First-principles data

thallium lanthanum molybdenum oxide (TlLaMo<sub>2</sub>O<sub>8</sub>) (P4/nnc); r2SCAN meta-GGA; theoretical band gap 3.87 eV
Na4P2S6 (C2/m); r2SCAN meta-GGA; theoretical band gap 3.20 eV
lithium palladium telluride (LiPdTe) (P4/nmm); r2SCAN meta-GGA; theoretical band gap 0.00 eV
NaAs3O4Cl2 (P1); HSE06 hybrid DFT; theoretical band gap 3.78 eV
cesium scandium chloride (Cs<sub>3</sub>Sc<sub>2</sub>Cl<sub>9</sub>) (R-3c); HSE06 hybrid DFT; theoretical band gap 5.40 eV
lead tungsten oxide (Cc); HSE06 hybrid DFT; theoretical band gap 3.44 eV [lab value: PbWO4 (I41/a): band gap 4.7 eV (thermoluminescence and photocurrent)]
dipotassium disulfide (Immm); HSE06 hybrid DFT; theoretical band gap 2.67 eV
NbSF<sub>3</sub> (Imm2); DD-r²SCANH with spin-orbit coupling; theoretical band gap 5.09 eV
InTlSiF<sub>6</sub> (P3m1); HSE06 hybrid DFT; theoretical band gap 4.99 eV
Al<sub>7</sub>Li<sub>2</sub>Si<sub>3</sub>As<sub>4</sub> (I-4m2); r2SCAN meta-GGA; theoretical band gap 0.00 eV
Ca2ScSbO6 (P21/c); G0W0 with spin-orbit coupling; theoretical band gap 6.69 eV
Ca<sub>2</sub>LiIO<sub>6</sub> (P2<sub>1</sub>/c), spin polarisation off; r2SCAN meta-GGA; theoretical band gap 3.85 eV
beryllium dihydroxide (P2<sub>1</sub>2<sub>1</sub>2<sub>1</sub>); r²SCAN+rVV10; theoretical band gap 5.85 eV
SiB<sub>3</sub>N<sub>3</sub>H<sub>4</sub> (Cm); DD-r²SCANH; theoretical band gap 7.48 eV
MoSeS (P63mc); HSE06+D3; theoretical band gap 1.18 eV [lab value: MoSeS (P3m1): optical gap 1.78 eV (film, 1 layer, 0 K, photoluminescence of the neutral exciton)]
LiSiHF<sub>6</sub> (C2/c); r²SCAN+rVV10; theoretical band gap 8.48 eV
indium selenide iodide (Pnma); an optimally tuned hybrid with spin-orbit coupling; theoretical band gap 2.08 eV
calcium hydride bromide (P4/nmm); DD-r²SCANH with spin-orbit coupling; theoretical band gap 6.36 eV
RbBa2AgO4 (I4/mmm); r²SCAN+rVV10; theoretical band gap 2.05 eV
LaHCl (P4/nmm); r2SCAN meta-GGA; theoretical band gap 0.00 eV
La<sub>4</sub>O<sub>5</sub>Te (I-4m2); HSE06 hybrid DFT; theoretical band gap 2.09 eV
iridium silicide (IrSi<sub>2</sub>) (Fm-3m); r2SCAN meta-GGA; theoretical band gap 0.00 eV
potassium thallium antimonide (K<sub>2</sub>TlSb) (Fm-3m); HSE06 hybrid DFT; theoretical band gap 1.06 eV
rubidium barium tantalum oxide (Rb<sub>2</sub>BaTa<sub>2</sub>O<sub>7</sub>) (I4/mmm); HSE06 hybrid DFT; theoretical band gap 3.59 eV
LiTaN2 (P-6m2); r²SCAN+rVV10; theoretical band gap 0.00 eV
HfTe<sub>2</sub>Se (P2<sub>1</sub>/m); r²SCAN+rVV10; theoretical band gap 0.00 eV
potassium lithium bromide (KLiBr<sub>2</sub>) (Cmc2<sub>1</sub>); HSE06 hybrid DFT; theoretical band gap 5.70 eV
intermetallic La<sub>2</sub>Ni<sub>2</sub>Sn (Cmmm); r2SCAN meta-GGA; theoretical band gap 0.00 eV
Na5LuW4O16 (C2/m); r2SCAN meta-GGA; theoretical band gap 3.06 eV
LiSi<sub>6</sub>S (C2/m); r²SCAN+rVV10; theoretical band gap 0.94 eV
BaSn2Te2S (Imm2), start: r²SCAN; GW (G₀W₀@r²SCAN); theoretical band gap 0.84 eV
Y<sub>2</sub>O<sub>6</sub>C<sub>2</sub> (C2/m); r2SCAN meta-GGA; theoretical band gap 2.92 eV